| Compound | Symmetry | Method | Volume [Å³/atom] | measured |
|---|---|---|---|---|
| rhombohedral CuGePSe | #160 | r2SCAN | 20.3 | - |
| orthorhombic NaHF$_{2}$ | #58 | HSE06 | 11.3 | NaHF2 (R-3m): volume = 11.98 Å³/atom (diffraction) |